Ga4P2AsSb (P-42m), on the lattice of In4P2AsSb by PBE (remark: doubtful) -> shear modulus (Hill average) 25.25 GPa, Young's modulus (Hill average) 50.83 GPa, elastic constant C11 46.24 GPa, elastic constant C12 4.75 GPa, elastic constant C13 0.61 GPa, elastic constant C33 50.01 GPa
fcc Co, nonmagnetic calculation by LDA -> density of states within about 0.4 eV of the Fermi level 2.036 states/eV per atom, energy relative to the ferromagnetic start 103.0 meV per Co atom
CuAu-ordered GaAs0.5P0.5, -3% (001) biaxial strain by PW91 -> mean electron effective mass 0.06 m_e
CoWSi4 (P4/mmm) by SevenNet-l3i5 (machine-learned potential) (remark: without LO-TO splitting) -> highest zone-center phonon frequency 396 cm-1
GeHfO4 (P-6m2) by LAK (remark: doubtful) -> hole mass (harmonic mean over directions) 2.832 m_e
ordered CdSe0.5Te0.5 (Pmn21), [001]–[100] shear strain: +6.75% by PBEsol -> energy relative to the unstrained cell 5.280 meV/atom, shear stress 0.802 GPa
Ti2SiGe (P-6m2) by LDA -> formation energy -0.45 eV/atom
VNb3Ti2N6 (Cm), -1% (001) biaxial strain by PBE -> lattice constant a 9.641 Å, lattice constant b 4.272 Å, lattice constant c 6.133 Å, density 7.055 g/cm³, mean distance to the nearest neighbour 2.092 Å, shortest distance from N to its first shell of neighbours 2.037 Å
ReMoP2Cl2 (Cm), -4.5% (100) biaxial strain by PBE+D3(BJ) -> density of states within about 0.2 eV of the Fermi level 0.483 states/eV per atom, energy relative to the unstrained cell 49.93 meV/atom, mean in-plane stress, positive in tension -10.56 GPa
Ti3ZrSi3Ge (Pm), +2.4% biaxial (001) strain at constant perpendicular cell length by PBEsol -> density of states within about 0.2 eV of the Fermi level 0.312 states/eV per atom, energy relative to the unstrained cell 18.62 meV/atom, mean in-plane stress, positive in tension 7.722 GPa
In4PAsSb2 (P3m1), -1.5% (0001) biaxial strain by PBE -> volume 31.7 Å³/atom
AlIr (Pnma) by PBEsol -> density of states within about 0.2 eV of the Fermi level 0.458 states/eV per atom
Co9NbTaTi (P4mm), +2.4% (001) biaxial strain by PBE -> calculated band gap 0.00 eV
GeSSe, ultrathin sheet, constrained to the HfSSe lattice by vdW-DF-C09 (remark: doubtful) -> electron affinity 5.87 eV
Sc5GaN6 (C2/m) by PBE -> shortest distance from Sc to its first shell of neighbours 2.228 Å, longest distance from Sc to its first shell of neighbours 2.282 Å
ordered Al0.8Ga0.2N (R3m) by PBEsol -> calculated smallest direct gap 3.146 eV
ZnGeN2 (P-6m2) by PBE -> density of states within about 0.2 eV of the Fermi level 0.353 states/eV per atom
V2NbTaO10 (Pm) by LDA -> hole mass (harmonic mean over directions) 2.230 m_e
InSc2N3 (P-3m1) by PBEsol -> shear modulus (Hill average) 125.2 GPa, Young's modulus (Hill average) 311.4 GPa, elastic constant C11 402.4 GPa, elastic constant C12 112.0 GPa, elastic constant C13 101.7 GPa
Y2Se3 (Pnma), -1% (001) biaxial strain by rev-vdW-DF2 -> calculated smallest direct gap 0.333 eV
TiLi2SiO5 (P4/nmm), +1.5% (001) biaxial strain by PET-OMat-S (machine-learned potential) -> volume 10.5 Å³/atom
GeCSi6 (Pm), -3% (001) biaxial strain by SevenNet-l3i5 (machine-learned potential) -> volume 17.5 Å³/atom
YIn2GaO6 (R3), -1% uniaxial strain along [1-100] by r2SCAN -> calculated smallest direct gap 2.783 eV
PbSrZr2O6 (Amm2) by MACE-MPA-0 (machine-learned potential) (remark: without LO-TO splitting) -> highest zone-center phonon frequency 731 cm-1
As2Se3, ultrathin sheet by PBE -> electron affinity 4.51 eV
NiPt2Pd (Pmmm) by PBE -> longest distance from Pd to its first shell of neighbours 2.767 Å
ordered InP0.25Sb0.75 (P3m1), +1.6% (0001) biaxial strain by PET-OMAD-S (machine-learned potential) -> volume 32.9 Å³/atom
MgGeO3 (R32), under an applied pressure of 8 GPa by HSE06@PBE -> calculated smallest direct gap 4.904 eV; vs measured: MgGeO3 (Pbca) at ambient pressure: optical gap 5.68 eV (polycrystal, 295 K, diffuse reflectance)
Na2PtO2 (Immm), +2.4% biaxial strain in the (001) plane by HSE06@PBE -> calculated smallest direct gap 3.316 eV
WZrTe8 (P422), constrained to the TiWTe8 lattice by PBEsol -> mean distance to the nearest neighbour 2.832 Å, mean distance from the Zr site to its 8 nearest neighbours 2.929 Å
ScInN2 (Imma) by MACE-MPA-0+D3(BJ) (machine-learned potential) -> shear modulus (Hill average) 119.5 GPa, Young's modulus (Hill average) 297.0 GPa, highest zone-centre vibration of the computed cell 554.8 cm⁻¹, energy relative to the R-3m order -1.851 meV/atom, Poisson's ratio (Hill average) 0.243, longitudinal speed of sound in a polycrystal 7.327 km/s
SiIn (Fm-3m) by revPBE -> volume 23.2 Å³/atom